At the r²SCAN+rVV10 level, a (010)-oriented surface of ScGe2 (Cmcm, no. 63) shows a work function of 4.93 eV.
At the r2SCAN level, the Vac_N[0] defect in Zr2ZnN (Cmcm, no. 63) (N-rich conditions) shows a defect formation enthalpy ΔHf of 4.16 eV.
According to G0W0 from r²SCAN, Ba2InO3F (P4/nmm, no. 129) has a calculated G₀W₀ quasiparticle band gap of 4.32 eV. Experiment gives Ba2InO3F (P4/nmm) a band gap of 4.28 eV (powder, diffuse reflectance).
At the r2SCAN level, Ta3NbW (C2/m, no. 12) shows an E_surf for the lowest-energy termination of the most easily formed face of 2.43 J/m2 and a work function ϕ of the energetically favoured termination of the easiest-to-form crystal face of 4.76 eV.